Computed values

Crystal & Space group & Theory & Predicted lowest Ce³⁺ 4f → 5d excitation energy [eV] \\
\hline
MgCaS2 & #166 & PBEsol ΔSCF, scaled to measurement & 2.78 \\